When MgVO3 in Cmcm (+2.4% biaxial strain in the (100) plane, other dimensions held) is calculated with PBEsol, the largest local magnetic moment (spin contribution) is 0.699 μB, the strain energy per atom is 13.62 meV/atom and the average in-plane stress (tensile positive) is 6.380 GPa.

When Fe3 S4 (Fd-3m) is measured, the ordered moment is 3.25 μB (for Fe, 10 K, neutron powder diffraction). When Fe3 S4 in R-3m, rhombohedral is calculated with rVV10, the largest local magnetic moment (spin contribution) is 2.709 μB.

We ran LC-ωPBE on Cr1 Li2 O4 Pb1 in I-42m, tetragonal and found that its largest local magnetic moment (spin contribution) is 1.625 μB.

When NiAg2Mn2O6 in R-3 is calculated with PBEsol (remark: not the ground state), the largest local magnetic moment (spin contribution) is 2.750 μB.

We ran HSE06 on Ba3 Ni1 O4 in R-3c, rhombohedral (+2% uniaxial strain along [0001], other dimensions held) and found that its largest local magnetic moment (spin contribution) is 1.486 μB.

When Bi2 Fe1 O6 Ti1 in R-3, rhombohedral (+3% biaxial strain in the (0001) plane, other dimensions held) is calculated with LDA+U, the largest local magnetic moment (spin contribution) is 3.602 μB.

When Mn1 Pd5 in Amm2, orthorhombic (+1.5% uniaxial strain along [100]) is calculated with HSE06 (remark: doubtful: the result may have an error that comes from the set-up or the analysis), the largest local magnetic moment (spin contribution) is 4.481 μB.

When Mn1 O6 Sc2 Zr1 in R3, rhombohedral is calculated with BEEF-vdW, the largest local magnetic moment (spin contribution) is 4.460 μB.

We ran mTASK on Mg1 Mn1 Mo2 O8 in P2, monoclinic (+0.5% biaxial strain in the (010) plane) and found that its largest local magnetic moment (spin contribution) is 4.619 μB.

When Co1 I3 In1 in C2/m, monoclinic (on the lattice of InMnI3) is calculated with HSE06, the largest local magnetic moment (spin contribution) is 2.580 μB.

We ran PBEsol on Bi2 Cl1 Gd1 O4 in P4/mmm, tetragonal (-1% biaxial strain in the (001) plane) and found that its largest local magnetic moment (spin contribution) is 6.815 μB, its strain energy per atom is 2.549 meV/atom and its average in-plane stress (tensile positive) is -2.482 GPa.

We ran HSE06 on Rb2MoOCl5 in I4mm (on the lattice of K2MoOCl5) and found that its largest local magnetic moment (spin contribution) is 0.897 μB.

When Bi1 Cr1 I6 in C2, monoclinic is calculated with LDA, the largest local magnetic moment (spin contribution) is 3.033 μB.

When CsFeO2 (Pbca) is measured, the ordered moment is 3.9 μB (for Fe, neutron powder diffraction). When CsFeO2 in Fd-3m is calculated with r2SCAN (remark: not the ground state), the largest local magnetic moment (spin contribution) is 3.877 μB.

We ran HISS on O4 Sn1 V1 in Pmn21, orthorhombic and found that its largest local magnetic moment (spin contribution) is 0.838 μB.

We ran HSE06 on Mg1 N2 V1 in R-3m, rhombohedral (spins alternating (10-11) planes) (remark: doubtful: the cells may be in different spin or electronic states, so their differences needn't come from the stated change) and found that its largest local magnetic moment (spin contribution) is 0.780 μB.